Calculated properties

r2SCANh predicts that monoclinic BaLaYHfO6 (P2_1) has a formation energy of -3.72 eV per atom.
r2SCAN+U gives monoclinic FeScRuO5 (P2_1/c) a largest atomic moment of 3.82 μB, a magnetisation of 0.00 T and a lead of parallel spins over the best other order of -141 meV per magnetic atom.
r2SCAN meta-GGA gives rhombohedral HfNbFe3Al (R3m) a magnetic moment of 0.00 μB per atom.
r2SCAN meta-GGA gives the (110) surface of tetragonal Nb2Tc (I4/mmm) a surface energy of 2.76 J/m².
DFT (PBEsol) predicts that Ni11S24 (P2/m) has a volume of 14.7 Å³ per atom.
r2SCAN meta-GGA gives downeyite (SeO2) a volume of 15.2 Å³ per atom. In the lab, SeO2 (P42/mbc) shows a volume of 14.75 Å³/atom (286 K, diffraction).
r2SCAN meta-GGA predicts that the (012) surface of orthorhombic LuTcN3 (Pnma) (remark: perhaps lowered by a distortion) has a surface energy of 0.97 J/m².
r2SCAN+U gives monoclinic Cu2ZnMnIn2O6 (Pm) a formation energy of -1.52 eV per atom.